First-principles data

Zn2Al5 (C2/m) was studied in DFT (PBE), where its DOS near EF (about ±0.4 eV) equals 0.356 states/eV per atom. Within r2SCAN meta-GGA, the (11-20) facet of hcp yttrium (P6_3/mmc) (3.6 Å thin film) is found to have a vacuum work function of 2.77 eV. As measured, Y (P63/mmc) has a work function of 3.1 eV (photoelectric measurement). Within PET-OMat-S (machine-learned potential), mercury substituting for indium (site 2 of 2) in In2GaSb3 (P3m1) (substituted fraction x = 1/8) is found to have an energy of substitution of 0.63 eV. A thin (11-20)-oriented layer of calcium subnitride (ca. 9 Å thick, outermost calcium exchanged for barium) was studied in rVV10, where its vacuum work function equals 2.51 eV. Bi substituting for Te in a sheet of ZrSeTe (under -2% of biaxial strain in its plane, 25% Bi) was studied in DFT (PBE) (remark: doubtful), where its vacuum work function equals 4.93 eV. Ca2CrWO8 (I-4m2) was studied in DFT (PBE), where its electron band mass equals 2.33 m0. Within r2SCAN meta-GGA, the (110) facet of WMoN (P2/m) (4.9 Å thin film) is found to have a vacuum work function of 4.64 eV. Within DFT-LDA, Co2PdNi2 (I4mm) is found to have a net magnetization of 0.98 Bohr magnetons per atom. ordered Hf0.5Ti0.5O2 (I4_1/a) was studied in DFT (PBE) (remark: doubtful: it includes the strain energy of another functional's geometry), where its ΔE_mix vs. P42/nmc HfO2 and P42/nmc TiO2 equals -68.14 meV atom⁻¹. Within MS2, a freestanding sheet of 1T-hafnium disulphide (P-3m1) (1 layer thick) is found to have an ionization potential (IP) of 6.63 eV. Within SevenNet-0 (machine-learned potential), a neutral vacancy on the titanium sublattice (11-fold site) in Ti6BSi2 (P-62m) (27-atom host supercell, chemical potentials taken from the elemental phases) is found to have an E_f of 2.66 eV. The (010) facet of ordered Si0.5Ge0.5 (C2/c) (H-terminated 11.8 Å slab) was studied in DFT (PBEsol), where its electron affinity (EA) equals 3.58 eV. A neutral Si vacancy (site 7 of 7) in SnSi7C8 (Pm) (32-atom cell) was studied in PBE+D3, where its calculated max. energy gap near EF equals 0.446 eV and its calculated HOMO-LUMO energy gap ΔEHL equals 0.199 eV. Within PET-MAD-S 1.6 (machine-learned potential), ordered Ge2Sn0.5Si0.5N4 (R3m) is found to have an elastic modulus C44 of 154.6 GPa, a highest Γ-point phonon frequency of the simulation cell of 849.2 cm-1 and a ΔE_mix vs. R3m Ge2SiN4 and R3m Ge2SnN4 of 49.84 meV atom⁻¹. Molybdenum substituting for tungsten in C11b tungsten silicide (-3.6% biaxial strain in the (001) plane, 1/9 doping) was studied in PET-OMAD-S (machine-learned potential), where its energy of substitution equals -0.53 eV. Within vdW-DF-C09, the (111) facet of metallic rhodium (Fm-3m) (10.9 Å thin film) is found to have a surface energy per unit area of 2.79 J/m^2.